{"formula": "tetragonal BaPb2Sn3O9", "sg": "P4/mmm", "xc": "HSE06@PBE", "calculated minimum direct band gap [eV]": 2.675}
{"formula": "tetragonal PbAlS2F", "sg": "P4/mmm", "xc": "GW (G0W0 from PBE)", "calculated minimum direct band gap [eV]": 1.444}
{"formula": "cubic ordered RbBr0.75Cl0.25", "sg": "Im-3m", "xc": "r2SCAN+D4", "calculated minimum direct band gap [eV]": 5.040}
{"formula": "LaYAl2O6", "sg": "I-42m", "xc": "PBEsol", "calculated minimum direct band gap [eV]": 3.614}
{"formula": "cubic Li3Bi", "sg": "Fm-3m", "xc": "PBE0", "calculated minimum direct band gap [eV]": 2.382}
{"formula": "monoclinic ordered CsPbCl1.5Br1.5", "sg": "Cm", "case": "ε_biax = -0.8% in the (100) plane", "xc": "HSE06@PBE", "calculated minimum direct band gap [eV]": 1.996, "expt.": "unstrained CsPbCl1.5Br1.5 (alloy, Pnma): band gap 2.72 eV"}
{"formula": "cubic K2SnBr6", "xc": "HSE06", "calculated minimum direct band gap [eV]": 2.229}
{"formula": "hexagonal CO2", "sg": "P6222", "xc": "B3LYP", "calculated minimum direct band gap [eV]": 8.870}
{"formula": "cubic ordered SrZr0.5Ti0.5O3", "sg": "Fm-3m", "xc": "mBJ", "calculated minimum direct band gap [eV]": 3.453}
{"formula": "tetragonal KMgAs", "sg": "P4/nmm", "xc": "r2SCAN0", "calculated minimum direct band gap [eV]": 3.069}
{"formula": "trigonal ordered In0.5Ga0.5As", "sg": "P3m1", "case": "lattice fixed to that of InGaP2", "xc": "PBE", "remark": "doubtful: the gap is so narrow that the bands may be crossed or inverted", "calculated minimum direct band gap [eV]": 0.027, "expt.": "unstrained In0.5Ga0.5As (alloy, F-43m): band gap 0.75 eV"}
{"formula": "rhombohedral ordered Ba0.5Sr0.5O", "sg": "R-3m", "case": "ε_biax = -4.5% in the (0001) plane", "xc": "GW (G0W0 from PBE)", "calculated minimum direct band gap [eV]": 3.808}
{"formula": "tetragonal ordered W0.5Mo0.5O3", "sg": "P4cc", "xc": "HSE06@PBE", "calculated minimum direct band gap [eV]": 2.429}
{"formula": "monoclinic SnGe4Si7", "sg": "Cm", "xc": "mBJ", "calculated minimum direct band gap [eV]": 0.942}
{"formula": "tetragonal TiSi2C3", "sg": "I-4m2", "case": "ε_biax = -2% in the (001) plane", "xc": "PBE", "calculated minimum direct band gap [eV]": 0.815}
{"formula": "MoSSe", "case": "2D form, +3% in-plane biaxial strain", "xc": "rSCAN", "calculated minimum direct band gap [eV]": 1.342}
{"formula": "monoclinic ordered WSe1.5S0.5", "sg": "Cm", "xc": "r2SCAN+D3(BJ)", "calculated minimum direct band gap [eV]": 1.587}
{"formula": "hexagonal SiC", "sg": "P-6m2", "case": "ε_biax = +2.4% in the (0001) plane", "xc": "HSE06@PBE", "calculated minimum direct band gap [eV]": 2.409, "expt.": "unstrained SiC (cubic, F-43m): smallest direct gap 6.0 eV (300 K)"}
{"formula": "cubic BaTiO3", "sg": "Pm-3m", "case": "lattice fixed to that of SrTiO3", "xc": "PBEsol", "calculated minimum direct band gap [eV]": 1.912, "expt.": "unstrained BaTiO3 (Pm-3m): band gap 3.41 eV (thermal gap from high-temperature equilibrium conductivity (above 600 C), conductivity minimum vs PO2)"}
{"formula": "monoclinic HfSnO4", "sg": "P21/c", "xc": "HSE06@PBE", "calculated minimum direct band gap [eV]": 4.040}
{"formula": "GeAsSe", "case": "sheet", "xc": "HSE06+D3(BJ)", "calculated minimum direct band gap [eV]": 2.849}
{"formula": "InGaAl2N4", "sg": "Cm", "case": "+1.6% biaxial strain in the (001) plane", "xc": "PBE+D3(BJ)", "calculated minimum direct band gap [eV]": 1.790}
{"formula": "LaScAl2O6", "sg": "P-3m1", "case": "+0.5% biaxial strain in the (10-10) plane", "xc": "PBE0", "calculated minimum direct band gap [eV]": 6.057}
{"formula": "rock-salt RbBr", "sg": "Fm-3m", "xc": "HSE06", "calculated minimum direct band gap [eV]": 5.327, "expt.": "band gap 7.2 eV (NaCl structure)"}
{"formula": "orthorhombic PbSnSSe", "sg": "Amm2", "xc": "GW (G0W0 from PBE)", "remark": "doubtful: the step to a band edge, which was taken from another method's bands, may not hold here", "calculated minimum direct band gap [eV]": 1.040}
{"formula": "tetragonal ordered Ba0.5Ca0.5TiO3", "sg": "P4/mmm", "case": "shear strain of +1.8% between the [110] and [001] directions", "xc": "HSE06", "calculated minimum direct band gap [eV]": 3.573}
{"formula": "vacancy-ordered double perovskite Cs2PtCl6", "sg": "Fm-3m", "case": "+1.5% biaxial strain in the (001) plane", "xc": "HSE06@PBE", "calculated minimum direct band gap [eV]": 3.414, "expt.": "unstrained Cs2PtCl6 (Fm-3m): optical gap 2.16 eV (powder)"}
{"formula": "orthorhombic BaPbZr2O6", "sg": "Amm2", "case": "pressurized to 12 GPa", "xc": "HSE06@PBE", "calculated minimum direct band gap [eV]": 5.287}
{"formula": "monoclinic MgSn2O3", "sg": "P21/m", "xc": "PBE+D3(BJ)", "calculated minimum direct band gap [eV]": 1.264}
{"formula": "orthorhombic Ti2N2O", "sg": "Cmc21", "case": "-1.5% [100] uniaxial strain", "xc": "HSEsol", "calculated minimum direct band gap [eV]": 3.243}
{"formula": "tetragonal ordered Ba0.5Sr0.5TiO3", "sg": "P4/mmm", "case": "-2.4% [100] uniaxial strain", "xc": "HSE06", "calculated minimum direct band gap [eV]": 3.229, "expt.": "Ba0.5Sr0.5TiO3 (alloy, Pm-3m): smallest direct gap 3.96 eV (film, optical transmittance)"}
{"formula": "hexagonal Na3Sb", "sg": "P63/mmc", "xc": "PBE0@PBE", "calculated minimum direct band gap [eV]": 1.607, "expt.": "band gap 1.1 eV (hexagonal, n-type photocathode)"}